When orthorhombic MnCoS<sub>2</sub> in Pmc2<sub>1</sub> is calculated with r2SCAN meta-GGA, the largest atomic moment is 4.08 μB, the magnetisation is 0.30 T and the lead of parallel spins over the best other order is -215 meV per magnetic atom.
We ran r2SCAN+rVV10 on rhombohedral RuNiF<sub>6</sub> in R-3 and found that its energy of formation is -2.11 eV per atom.
When Zn2SiSe4 in I-42m is calculated with HSE06 hybrid DFT, the calculated band gap is 3.04 eV.
When tetragonal In<sub>5</sub>CoLa in P4/mmm is calculated with r2SCAN meta-GGA, the bulk modulus is 70 GPa.
When rhombohedral Sr<sub>6</sub>Sb<sub>3</sub>P in R-3c is calculated with r2SCAN+rVV10, the density is 4.27 g/cm³ and the cohesive energy is 3.57 eV/atom.
We ran r2SCAN+U on orthorhombic CrMnCsF<sub>6</sub> in Imma and found that its largest atomic moment is 4.21 μB, its magnetisation is 0.00 T and its lead of parallel spins over the best other order is -4 meV per magnetic atom.
When rhombohedral CdTlO<sub>2</sub>F in R-3m is calculated with rev-vdW-DF2, the net moment is 0.00 μB per atom.
We ran r2SCAN+rVV10 on monoclinic Ac<sub>4</sub>Te<sub>5</sub>Se in P2<sub>1</sub>/m and found that its volume is 36.7 Å³ per atom.
We ran r2SCAN meta-GGA on Nb2ReAu2 in I4/mmm and found that its density is 15.07 g/cm³, its cohesive energy is 5.61 eV/atom and its states at Fermi level is 0.39 per eV per atom.
When NiRhCl6 in P312 is calculated with r2SCAN+U, the net moment is 0.12 μB per atom.
When tetragonal BeIr<sub>5</sub>Sc<sub>2</sub>B<sub>2</sub> in P4/mbm is calculated with r2SCAN meta-GGA, the calculated band gap is 0.00 eV.
When LT-PtTiGe is calculated with DFT (PBEsol), the density is 10.11 g/cm³.
We ran HSE06 hybrid DFT on orthorhombic Cr<sub>2</sub>CdSeS<sub>3</sub> in Imm2 and found that its narrowing of the HSE06 gap on aligning the spins is 0.32 eV and its HSE06 gap with parallel spins is 1.72 eV.
We ran r2SCAN meta-GGA on KCu(CO3)2 in R-3 (remark: the magnetic order is undecided) and found that its largest atomic moment is 1.01 μB, its magnetisation is 0.20 T and its lead of parallel spins over the best other order is 0.0 meV per magnetic atom.
When cubic Ni<sub>3</sub>Hf<sub>3</sub>Sb<sub>4</sub> in I-43d (compare: mixture) is calculated with DFT-LDA, the calculated band gap in LDA is 0.56 eV.
When cubic NiS (nickel(II) sulfide) in Fm-3m is calculated with r2SCAN+rVV10, the calculated band gap is 0.00 eV. When NiS (hexagonal NiAs-type, low-temperature phase, P63/mmc) is measured, the band gap is 0.15 eV (single crystal, optical reflectivity).
When epsilon-bismuth oxide in Pccn is calculated with r2SCAN+rVV10, the bulk modulus is 36 GPa. Measurements on Bi2O3 (alpha, monoclinic, P21/c) find a bulk modulus of 85.4 GPa (powder, 300 K, high-pressure synchrotron XRD).
We ran r2SCAN+rVV10 on Cs4Cr6S7 in Amm2 and found that its net moment is 0.00 μB per atom.
When orthorhombic CoCsO<sub>2</sub> in P2<sub>1</sub>2<sub>1</sub>2<sub>1</sub> is calculated with r2SCAN+rVV10, the density is 5.31 g/cm³, the energy above competing phases is 20 meV/atom and the cohesive energy is 4.34 eV/atom.
When tetragonal Cr<sub>2</sub>RbF<sub>6</sub> in I-4m2 is calculated with r2SCAN+U, the density is 3.80 g/cm³ and the energy above competing phases is 44 meV/atom.
When cubic CaK<sub>2</sub>C<sub>4</sub> in Pn-3m is calculated with r2SCAN meta-GGA, the volume is 25.5 Å³ per atom.
We ran r2SCAN meta-GGA on hexagonal BeCo<sub>3</sub>ZrB in P6/mmm (ISPIN = 1) and found that its volume is 10.7 Å³ per atom.
When gamma-chromium oxyhydroxide in Cmc2<sub>1</sub> is calculated with r2SCAN+U+rVV10, the largest atomic moment is 2.46 μB, the magnetisation is 0.00 T and the lead of parallel spins over the best other order is -1 meV per magnetic atom.
When Sr4FeO5 in C2 is calculated with r2SCAN+rVV10, the calculated least direct gap is 1.25 eV.
We ran DFT (PBE) on trigonal Re<sub>4</sub>ZrHf in P-3m1 and found that its calculated band gap is 0.00 eV.
When monoclinic FeCoCa<sub>2</sub>O<sub>6</sub> in P2<sub>1</sub>/c is calculated with HSE06 hybrid DFT, the band gap by HSE06 is 0.58 eV.
We ran HSE06 hybrid DFT on tetragonal Tl<sub>8</sub>K<sub>2</sub>Se<sub>5</sub> in I422 and found that its calculated band gap is 0.51 eV.
When orthorhombic Ni<sub>2</sub>CaNaF<sub>7</sub> in Imma is calculated with r2SCAN+U, the largest altermagnetic splitting is 0.13 eV, the mean altermagnetic splitting is 0.028 eV and the lead of the best altermagnetic order over the best other is 0.3 meV per magnetic atom.
When rhombohedral MgAl<sub>2</sub>O<sub>7</sub>B<sub>2</sub> in R-3c is calculated with DD-RSH-CAM, the calculated excess of the least direct gap over the band gap by DD-RSH-CAM is 0.00 eV.
We ran r2SCAN meta-GGA on orthorhombic BiHg<sub>2</sub>Sr in Cmcm and found that its volume is 29.3 Å³ per atom.
We ran DFT (PBE) on Na2Pd(SeO4)2 in P-1 and found that its net moment is 0.00 μB per atom.
We ran r2SCAN meta-GGA on orthorhombic AlCo<sub>3</sub>FeSi in Immm and found that its energy of formation is -0.46 eV per atom.